In3AlP2As2 (Pmm2), -1.5% biaxial strain in the (001) plane by PET-OMat-S (machine-learned potential) => E(ε) − E(0) 3.218 meV/atom, ⟨σ∥⟩ (tension positive) -1.318 GPa
SbSBr (Pnma), +2.4% biaxial strain in the (100) plane by r²SCAN+D3(BJ) => calculated direct gap Eg,dir 2.013 eV [measured: unstrained SbSBr (Pnma): band gap = 2.22 eV]
Ge₅SiN₈ (F4̄3m, no. 216), +0.5% uniaxial strain parallel to [001] by PET-MAD-S 1.6 (machine-learned potential) => volume 9.6 A^3/atom
MgSnO3 (P4mm), on the lattice of MgGeO3 by vdW-DF => calculated direct gap Eg,dir 2.003 eV
Zn2STe (R3m) by DFT (PBEsol) (remark: without LO-TO splitting) => highest phonon wavenumber at q = 0 (without LO–TO splitting) 298 1/cm
Mg₃ZnS₃Se (Pmm2, no. 25), biaxially strained by -1% in the (001) plane by DFT (PBE) (remark: doubtful) => directionally averaged hole effective mass (harmonic mean) 0.915 m_e
MnCoNi₂ (Pmmm, no. 47) by CHGNet 0.3.0 (machine-learned potential) => volume 11.1 A^3/atom
B2 WMo by MS2 (remark: doubtful: it includes the strain energy of another functional's geometry) => formation energy from the elements -0.01 eV atom⁻¹